Within r2SCAN meta-GGA, rutile OsO2 (spin polarization neglected) is found to have an E_f of -1.0 eV per atom. Experiment gives OsO2 (P42/mnm) a formation enthalpy of -295.8 kJ/mol (298.15 K, solid-electrolyte emf with DSC heat capacity).